Computed values

crystal & space group & method & remark & result & expt. \\
\hline
HfGeCl6 & P-31c & hybrid DFT (HSE06) & - & calculated minimum direct band gap 4.32 eV; calculated E_gap with SO coupling 4.23 eV; calculated minimum vertical band gap in the presence of SOC 4.25 eV & - \\
AlBr2Cl & Amm2 & hybrid DFT (HSE06) & - & calculated minimum direct band gap 4.57 eV; calculated E_gap with SO coupling 4.31 eV & - \\
cobalt(II) metavanadate & C2/c, No. 15 & hybrid DFT (HSE06) & - & calculated minimum direct band gap 3.27 eV & - \\
LiHSO4 & P21/c & hybrid DFT (HSE06) & - & calculated minimum direct band gap 8.25 eV; calculated E_gap with SO coupling 8.25 eV & - \\
MgH2P2O7 & C2/c & hybrid DFT (HSE06) & - & calculated minimum direct band gap 7.99 eV; calculated E_gap with SO coupling 7.94 eV & - \\
BaMnSiSe₄ & P2₁/m, No. 11 & hybrid DFT (HSE06) & - & calculated minimum direct band gap 2.49 eV & - \\
ε-silver vanadium oxide & - & GW (G0W0@r²SCAN) & - & calculated minimum direct band gap 1.95 eV; quasiparticle weight at the valence band maximum 0.70; Z_CBM 0.70; calculated E_gap with SO coupling 1.73 eV; calculated minimum vertical band gap in the presence of SOC 1.93 eV & Ag2V4O11 (C2/m): band gap = 2.1 eV (nanostructure, UV-vis absorption) \\
NaAcTc₂O₈ & I-4, No. 82 & hybrid DFT (HSE06) & - & calculated minimum direct band gap 1.78 eV & - \\
thallium manganese trifluoride & Pm-3m, No. 221 & hybrid DFT (HSE06) & - & calculated minimum direct band gap 4.47 eV; calculated E_gap with SO coupling 4.18 eV & - \\
Ca₂VN₃ & Cmce, No. 64 & hybrid DFT (HSE06) & - & calculated minimum direct band gap 2.40 eV; calculated E_gap with SO coupling 2.40 eV & - \\
K2GeBr2Cl2 & I4/mmm & hybrid DFT (HSE06) & - & calculated minimum direct band gap 1.93 eV; calculated E_gap with SO coupling 1.87 eV & - \\
Li5UO5 & C2/m & hybrid DFT (HSE06) & - & calculated minimum direct band gap 3.90 eV & - \\
Sr₂AuSb & Fm-3m, No. 225 & hybrid DFT (HSE06) & - & calculated minimum direct band gap 0.99 eV; calculated E_gap with SO coupling 0.71 eV; calculated minimum vertical band gap in the presence of SOC 0.71 eV & - \\
lanthanum calcium borate & C2, No. 5 & GW (G0W0@r²SCAN) & - & calculated minimum direct band gap 9.13 eV; quasiparticle weight at the valence band maximum 0.80; Z_CBM 0.87; calculated E_gap with SO coupling 9.06 eV; calculated minimum vertical band gap in the presence of SOC 9.06 eV & band gap = 8.3 eV \\
Ra3Ta2VO9 & P-3m1 & hybrid DFT (HSE06) & - & calculated minimum direct band gap 2.52 eV; calculated E_gap with SO coupling 2.27 eV & - \\
Ti₂CoRhSb₂ & Pm, No. 6 & hybrid DFT (HSE06) & - & calculated minimum direct band gap 1.22 eV; calculated E_gap with SO coupling 1.06 eV; calculated minimum vertical band gap in the presence of SOC 1.19 eV & - \\
GaSb₃Se₆ & Cmc2₁, No. 36 & hybrid DFT (HSE06) & - & calculated minimum direct band gap 1.53 eV; calculated E_gap with SO coupling 1.36 eV; calculated minimum vertical band gap in the presence of SOC 1.46 eV & - \\
Sr₃ScV₂O₉ & P-3m1, No. 164 & hybrid DFT (HSE06) & - & calculated minimum direct band gap 1.29 eV & - \\
Cs₂K₃NpO₆ & C2/m, No. 12 & hybrid DFT (HSE06) & - & calculated minimum direct band gap 3.29 eV; calculated E_gap with SO coupling 2.93 eV; calculated minimum vertical band gap in the presence of SOC 2.94 eV & - \\
KAlTe2 & I4/mcm & GW (G0W0@r²SCAN) & - & calculated minimum direct band gap 3.14 eV; quasiparticle weight at the valence band maximum 0.79; Z_CBM 0.79; calculated E_gap with SO coupling 2.93 eV; calculated minimum vertical band gap in the presence of SOC 3.13 eV & - \\
Na₃Sc₃ZrSe₈ & R-3m, No. 166 & hybrid DFT (HSE06) & - & calculated minimum direct band gap 1.84 eV; calculated E_gap with SO coupling 1.67 eV; calculated minimum vertical band gap in the presence of SOC 1.67 eV & - \\
CoNSe & C2/m, No. 12 & hybrid DFT (HSE06) & - & calculated minimum direct band gap 1.39 eV & - \\
LaPrCu2O2S2 & P4mm & hybrid DFT (HSE06) & 4f levels left out & calculated minimum direct band gap 2.91 eV & - \\
BaSr₂F₆ & I4/mmm, No. 139 & hybrid DFT (HSE06) & - & calculated minimum direct band gap 8.80 eV; calculated E_gap with SO coupling 8.65 eV & - \\